Computed values

r²SCAN+rVV10 predicts that SnMg4O5 (No. 14) has a volume per atom of 11.7 Å³ per atom.
DFT (r2SCAN) predicts that WMnMg2N4 (No. 139) has a volume per atom of 9.9 Å³ per atom.
DFT (r2SCAN) gives AlN (P3m1) a volume per atom of 9.7 Å³ per atom. When AlN (P63mc) is measured, the volume is 10.43 Å³/atom (diffraction).
r²SCAN+rVV10 gives Sn2Sr (No. 166) a volume per atom of 33.2 Å³ per atom.